Q: What does r²SCAN+U give for CuCdF₄ (space group No. 140)?
A: The computed smallest valence-to-conduction band separation at the same k-point is 3.68 eV.

Task: estimate the HSE result for Pb₃CdSe₄ (space group No. 166).
Answer: computed smallest valence-to-conduction band separation at the same k-point 0.91 eV

Task: estimate the HSE result for MgSn₂O₅ (space group No. 63).
Answer: computed smallest valence-to-conduction band separation at the same k-point 3.76 eV and computed band-gap energy (incl. SOC) 3.60 eV

Task: estimate the HSE result for Sb₄Cl₁₃F₇ (space group No. 1).
Answer: computed smallest valence-to-conduction band separation at the same k-point 3.26 eV

Task: estimate the HSE result for chalcopyrite silver aluminum diselenide.
Answer: computed smallest valence-to-conduction band separation at the same k-point 2.31 eV
When it is measured, the band gap is 2.55 eV.

Q: What does HSE06+D3 give for bismuth selenide chloride (space group No. 62)?
A: The computed smallest valence-to-conduction band separation at the same k-point is 2.44 eV, the crystal density is 6.77 g/cc and the signed distance to the hull of all other phases (positive above) is 17 meV/atom.

Q: What does HSE give for Ba4SrO5 (space group I4/m)?
A: The computed smallest valence-to-conduction band separation at the same k-point is 3.47 eV, the computed band-gap energy (incl. SOC) is 3.43 eV, the crystal density is 5.85 g/cc and the signed distance to the hull of all other phases (positive above) is 14 meV/atom.

Q: What does HSE give for Nd₂MgSnO₆ (space group No. 14) (remark: 4f levels left out)?
A: The computed smallest valence-to-conduction band separation at the same k-point is 6.00 eV and the computed band-gap energy (incl. SOC) is 5.90 eV.